Si₂GeO₆ in C2 (uniaxial [100] strain of +1.5%, laterally clamped) was studied in PBE0@PBE, where its theoretical minimum direct band gap equals 7.414 eV.
Within PBE+D4, a two-dimensional structure of GaS is found to have a theoretical minimum direct band gap of 2.834 eV.
CdPbSSe in R3m (+2% biaxial strain in the (10-10) plane) was studied in HSE06@PBE, where its theoretical minimum direct band gap equals 1.470 eV.
Ga₂PAs in Cm was studied in rSCAN, where its theoretical minimum direct band gap equals 1.354 eV. Experiment gives GaP0.5As0.5 (alloy, F-43m) a smallest direct gap of 2.04 eV (polycrystal, 1e+17 carriers per cm³, 300 K, electroreflectance).
Within HSE06@PBE, Cd₆S₅Se in P3m1 is found to have a theoretical minimum direct band gap of 1.701 eV.
Within PBE+D3, Sr3PCl3 in Pm-3m is found to have a theoretical minimum direct band gap of 1.548 eV.
Within DFT-LDA, Mo₄S₃Se₄Te in Pm is found to have a theoretical minimum direct band gap of 1.086 eV.
ZrTiO4 in Pmma (-4.5% biaxial strain in the (001) plane, other dimensions held) was studied in r2SCAN meta-GGA, where its theoretical minimum direct band gap equals 2.966 eV. When unstrained ZrTiO4 (alloy, Pbcn) is measured, the band gap is 3.65 eV (diffuse reflectance at room temperature).
A sheet of SnSeS (+3% biaxial strain in its plane) was studied in HSE06@PBE, where its theoretical minimum direct band gap equals 1.848 eV.
rhombohedral MoSe₂ was studied in HSE06 hybrid DFT, where its theoretical minimum direct band gap equals 1.908 eV. Experiment gives MoSe2 (P63/mmc) a smallest direct gap of 1.54 eV (spectroscopic ellipsometry).
hexagonal WSi2 in P6222 was studied in r2SCAN meta-GGA (remark: doubtful: the gap is so narrow that the bands may be crossed or inverted), where its theoretical minimum direct band gap equals 0.831 eV.
RbKLa₂Se₄ in C2/m was studied in HSEsol, where its theoretical minimum direct band gap equals 3.117 eV.